Simulation summary

formula & symmetry & measured & functional & volume [Å³ per atom] \\
\hline
Cr₃ReFe₂Al₂ & No. 69 & - & DFT (PBEsol) & 11.8 \\
LiBr & P42/mnm & LiBr (Fm-3m): volume = 20.81 Å³/atom (diffraction) & optB88-vdW & 25.7 \\
Pt₃Au₆Zn₂Hg & No. 35 & - & PET-OMat-S (machine-learned potential) & 17.0 \\
TiNbRu₃Ga & No. 38 & - & PET-OMat-S (machine-learned potential) & 14.9 \\